Computed values

HfTiPt2Se8 [C2] by rVV10 -> polycrystalline shear modulus in the Voigt-Reuss-Hill approximation 17.06 GPa, VRH Young's modulus 44.28 GPa, Poisson's ratio νH in the Hill approximation 0.297
Mg6AuBi2 [P-62m] by DFT (PBEsol) -> D(E) averaged from about 0.4 eV below to about 0.4 eV above EF 0.268 states/eV per atom
SrYPt2P2 [P-3m1], neutral Y vacancy, 24-atom cell by HISS -> D(E) averaged from about 0.4 eV below to about 0.4 eV above EF 0.387 states/eV per atom
MnPt3O8 [R-3m] by rVV10 (remark: not the ground state) -> electron band mass 1.20 m₀
Sn2Ge3 [C2], Mn substituting for Sn (next to 2 Ge and 2 Sn), 1 in 12 by r2SCAN+rVV10 (remark: doubtful: it includes the strain energy of another functional's geometry) -> substitution energy 1.24 eV
Bi2S3 [R-3c], (0001) slab, slab thickness = 9.3 Å by PBEsol+D3(BJ) -> calculated band-gap energy 1.12 eV; vs observed: bulk Bi2S3 (orthorhombic, Pnma): band gap 1.3 eV
Y3Sn7 [Cmmm], (010) slab, slab thickness = 13.1 Å by r2SCAN meta-GGA -> work function 4.03 eV
Ta4Nb2VC7 [R3m] by r2SCAN meta-GGA -> a-axis length 3.137 Å, unit-cell parameter c 53.49 Å
VPd [Pnma], (100) surface, 4.6 Å film by PBEsol+DMFT -> maximum long-time d-shell magnetic moment in the paramagnetic phase 0.328 μ_B, largest instantaneous d-shell magnetic moment 1.896 μ_B, mass enhancement m*/m 1.277
PtNi3 [P63/mmc], Li-for-Ni substitution (Li_Ni), 1 out of 18 by DFT (PBEsol) -> a-axis length 5.094 Å, unit-cell parameter c 4.145 Å, average nearest-neighbor distance at the 12-coordinate dopant site 2.546 Å, atomic volume change ΔΩ/Ω0 -0.093 %
Zr2VN2 [C2/m], (110) slab, slab thickness = 4.1 Å by HSE06 hybrid DFT -> D(E) averaged from about 0.2 eV below to about 0.2 eV above EF 0.298 states/eV per atom
MgPdCuO4 [Imma] by HSE06 hybrid DFT -> calculated largest Eg near the Fermi energy 1.792 eV, calculated energy separation between the highest filled and lowest empty states 1.792 eV, highest spin moment of any atom 0.725 μ_B
In3Ga3Se4Te2 [Cm] by rev-vdW-DF2 (remark: doubtful: the gap is so narrow that the bands may be inverted) -> direction-averaged hole mass mh (harmonic mean) 0.115 m₀
TaMo4CN4 [P3m1], Cr-for-Mo substitution (Cr_Mo) (site 1 of 4), 6.25% Cr-doped by DFT (PBEsol) -> D(E) averaged from about 0.4 eV below to about 0.4 eV above EF 0.404 states/eV per atom, spin polarization near the Fermi level 8.25 %, total spin magnetic moment of the cell 1.735 μ_B, highest spin moment of any atom 1.676 μ_B
Tl2ReBr6 [C2/m], 2D form, number of layers: 2 by r2SCAN+rVV10 (remark: not the ground state; doubtful) -> direction-averaged hole mass mh (harmonic mean) 1.732 m₀
In3GaAl2Te6 [Cm] by SevenNet-l3i5+D3(BJ) (machine-learned potential) -> E_f -0.27 eV per atom